Computed values

GGA-PBEsol gives CaSnO3 (space group #148) (+0.75% shear deformation between [0001] and [1-100]) a strain energy of 0.141 meV/atom and a shearing stress of 0.423 GPa.
r2SCAN meta-GGA predicts that MgSc3Pt2 (space group P4/mmm) has an E_form of -0.93 eV atom⁻¹.
r2SCAN meta-GGA predicts that MgTlO6Br (space group P312) (remark: doubtful: two programs disagree under PBEsol) has an E_form of -0.63 eV atom⁻¹.
GFN1-xTB (tight binding) predicts that Si2C3 (space group #74) (under biaxial strain of +1.6% in the (010) plane) (remark: doubtful: the k-mesh, or the interpolation on it, may be too coarse) has a density of states within about 0.2 eV of the Fermi energy of 0.212 states/eV per atom.
r2SCAN meta-GGA predicts that Ca3HfMn2O9 (space group #164) (constrained to the Sr3HfMn2O9 lattice) has a net spin moment of 0.00 μ_B/atom.
GGA-PBEsol gives Ag5Zn3 (space group Cmmm) a density of states within about 0.2 eV of the Fermi energy of 0.268 states/eV per atom.
HSE06 hybrid DFT predicts that Cu4PdSn (space group #5) has an E_form of -0.19 eV atom⁻¹.
PET-OMat-S (machine-learned potential) gives MgZnIn4Se8 (space group #160) a wavenumber of the lowest-lying optical phonon at the Brillouin zone centre (negative if imaginary) of 24.61 1/cm.
PET-OMat-S (machine-learned potential) predicts that BiWN3 (space group #161) (remark: doubtful: the cell is unstable against strain in DFT) has an elastic modulus C11 of 284.0 GPa, an elastic modulus C12 of 125.6 GPa, an elastic modulus C13 of 50.56 GPa, an elastic modulus C33 of 185.1 GPa and an elastic modulus C44 of -66.35 GPa.
PET-OMat-S (machine-learned potential) predicts that K2CdCl2Br2 (space group I4/mmm) has an atomic volume of 33.2 Å³ per atom.
GGA-PBEsol predicts that Li2HCl (space group #166) (under biaxial strain of +2% in the (0001) plane) has a hole eff. mass (directional harmonic avg.) of 0.753 mₑ, a strain energy of 1.935 meV/atom and a mean in-plane stress (negative in compression) of 1.647 GPa.
HSE06 hybrid DFT gives Al5PtPd2 (space group #139) (constrained to the Al5PtNi2 lattice) a density of states within about 0.2 eV of the Fermi energy of 0.162 states/eV per atom, a Voigt–Reuss–Hill shear modulus of 78.51 GPa, an E_VRH of 211.2 GPa, an elastic modulus C11 of 312.9 GPa, an elastic modulus C12 of 181.6 GPa and an elastic modulus C13 of 202.6 GPa.
Measurements on C28H22O2S4 (P21/c) at ambient pressure find a volume of 10.96 Å³/atom (173 K, diffraction). r²SCAN+rVV10 gives C28H22O2S4 (space group #14) (under 1.5 GPa) (remark: doubtful: the cell isn't fully relaxed) an atomic volume of 9.6 Å³ per atom.
SevenNet-l3i5 (machine-learned potential) gives ScSb2O4Cl (space group #123) a wavenumber of the lowest-lying optical phonon at the Brillouin zone centre (negative if imaginary) of 58.26 1/cm.
MACE-MPA-0 (machine-learned potential) gives RhCo (space group #12) an atomic volume of 12.9 Å³ per atom.
r²SCAN+D3(BJ) gives Zr4S2Se5Te (space group #156) a reflectivity R(λ = 589 nm) of 38.55 %, an index of refraction at 589 nm of 3.656, an imaginary part of the refractive index at 589 nm of 1.456, an index of refraction at 193 nm of 1.714 and an imaginary part of the refractive index at 193 nm of 1.950.